Calculated properties

Ge(SO4)2 (C2/m) was studied in r²SCAN+rVV10, where its formation enthalpy equals -1.4 eV per atom.

Within r2SCAN, PtIrGe2 (No. 31) is found to have a formation enthalpy of -0.5 eV per atom.

Within r²SCAN+U+rVV10, CrPbCs2Cl6 (No. 87) is found to have a formation enthalpy of -1.8 eV per atom.

MgY (No. 65) was studied in r2SCAN, where its formation enthalpy equals -0.1 eV per atom. Experimentally, MgY (Pm-3m) has a formation enthalpy of -25.2 kJ/mol, or -0.1306 eV/atom (powder).

BaMn2Sb2 (I4/mmm) was studied in r²SCAN+rVV10, where its formation enthalpy equals -0.7 eV per atom.

Within r2SCAN, IrCo2Hf2 (No. 127) is found to have a formation enthalpy of -0.4 eV per atom.

Au10Ag2Ca (No. 69) was studied in r2SCAN, where its formation enthalpy equals -0.2 eV per atom.

Within r2SCAN, YCe5N6 (No. 12) is found to have a formation enthalpy of -1.7 eV per atom.

CsLuMnSe3 (Cmcm) was studied in r²SCAN+rVV10, where its formation enthalpy equals -1.7 eV per atom.

Within r²SCAN+rVV10, Cu5K2Te5 (No. 63) is found to have a formation enthalpy of -0.4 eV per atom.

C30H24CdN4O8 (No. 2) was studied in r²SCAN+rVV10, where its formation enthalpy equals -0.3 eV per atom.

LiTl2RuCl6 (P-3m1) was studied in r²SCAN+rVV10, where its formation enthalpy equals -1.3 eV per atom.